Calculations on ZnAl2Te4 (I-4) with r2SCAN+rVV10 yield a barycentre of the filled part of the Te 5p band referenced to the valence band edge E$_v$ of -2.24 eV. Calculations on monoclinic PtH$_2$Cl$_6$ (C2/c) with r2SCAN+rVV10 yield a nearest-neighbour H–Cl distance of 1.30 Å and a nearest-neighbour Pt–Cl distance of 2.28 Å. With r2SCAN+rVV10, we obtain for tetragonal BaGe$_2$As$_2$ (P4$_2$mc) a m$_e$* in the ab plane of 0.27 m0 and an electron effective mass along [001] of 0.51 m0. Calculations on rhombohedral Co$_7$Sc$_3$B$_2$ (R$\bar{3}$m) with r²SCAN yield a modulus of rigidity of 69.3 GPa, a Young's modulus E of 182 GPa, a transverse contraction ratio of 0.31, a mass per unit volume of 6.58 g/cm3, an inverse volume compressibility of 163 GPa and a universal elastic anisotropy index of 0.18. With r²SCAN, we obtain for USeF (P-6m2) a magnetic polarization J of 0.57 T and a spin polarization ratio at the Fermi level of 84 %. With r²SCAN, we obtain for Cd2Os2O7 (Fd-3m) a bandgap pressure coefficient α$_P$ of -12.7 meV/GPa, a theoretical band-gap deformation potential dE_g/d ln V of 2.38 eV, a theoretical rate of change of the minimum vertical gap with the natural logarithm of volume of 1.72 eV, a slope of ln(magnetic moment) vs. ln(volume) of 0.15 and an inverse volume compressibility of 188 GPa. Experiment gives it a bulk modulus of 190.4 GPa (pyrochlore, single crystal, 4 K, high-pressure single-crystal X-ray diffraction). Calculations on trigonal La$_2$O$_2$CN$_2$ (P$\bar{3}$m1) with GW (G₀W₀@r2SCAN) yield a theoretical smallest valence-to-conduction band separation at the same k-point of 5.73 eV, a renormalisation factor Z at the valence-band maximum of 0.78, a quasi-particle pole strength at the conduction band bottom of 0.85, a theoretical band-gap energy (incl. SOC) of 5.70 eV and a theoretical smallest same-k valence-to-conduction gap with SOC of 5.70 eV. Calculations on hexagonal Ga$_2$La (P6/mmm) with r²SCAN yield a mean Bader effective charge Q$_B$ of La of 1.47 e and a mean Bader effective charge Q$_B$ of Ga of -0.73 e.